Computed values

crystal  space group  system  functional  remark  result  lab value
AlB7N8  P-6m2  -  PET-OMat-S (machine-learned potential)  doubtful: it includes the strain energy of another functional's geometry  formation energy -0.88 eV per atom  -
NbMoS3Se  -  two-dimensional structure, -1% biaxial strain in its plane  LDA  -  theoretical band gap 0.00 eV  -
β-Si3N4  P63/m  +1.6% biaxial strain in the (0001) plane  PBEsol  -  volume 10.7 Å³ per atom  unstrained Si3N4 (P63/m): volume 10.39 Å³/atom (200 K, diffraction)
Na7LiB4O10  P1  +1% biaxial strain in the (001) plane  PBE  -  energy relative to the unstrained cell 0.292 meV/atom; mean in-plane stress, positive in tension 0.539 GPa  -
B2NP  R3m  -  PET-MAD-S 1.6 (machine-learned potential)  -  bulk modulus 224 GPa  -
Ta2TiSi6  C222  -2% uniaxial strain along [010]  MACE-MPA-0 (machine-learned potential)  -  energy relative to the unstrained cell 6.593 meV/atom; uniaxial stress, positive in tension -7.425 GPa  -
Heusler MnAu2Al  -  -  PBEsol  -  volume 15.7 Å³ per atom  -
W4S5Se3  P3m1  -2% biaxial strain in the (0001) plane  PBE+D3(BJ)  -  hole mass (harmonic mean over directions) 1.180 m_e; energy relative to the unstrained cell 13.16 meV/atom; mean in-plane stress, positive in tension -5.904 GPa  -
SrZrPt4  F-43m  -  PBEsol  -  density of states within about 0.2 eV of the Fermi level 0.484 states/eV per atom  -
PtSe  Fm-3m  -  SCAN  doubtful: it includes the strain energy of another functional's geometry  formation energy -0.05 eV per atom  -
PdSe  P42/m  -2.4% uniaxial strain along [110]  PBEsol  -  density of states within about 0.4 eV of the Fermi level 0.227 states/eV per atom; energy relative to the unstrained cell 2.460 meV/atom; uniaxial stress, positive in tension -1.594 GPa  -
MgGeHf2O6  R3  -  TPSS  -  electron effective mass 1.68 electron masses  -
Pd2As  Cmc2_1  +1.5% biaxial strain in the (001) plane  LDA  -  density of states within about 0.4 eV of the Fermi level 0.390 states/eV per atom  -
FeCo2Ni  P4mm  -  EAM (force field)  -  lowest optical phonon at the zone centre (negative if imaginary) 148.1 cm⁻¹  -
Cd4Zn3Te7  Imm2  -  PET-OMAD-S+D3(BJ) (machine-learned potential)  -  volume 30.3 Å³ per atom  -
Ta4MnZn3Al4  Amm2  -  PBE  -  largest spin moment on one atom 2.120 μB  -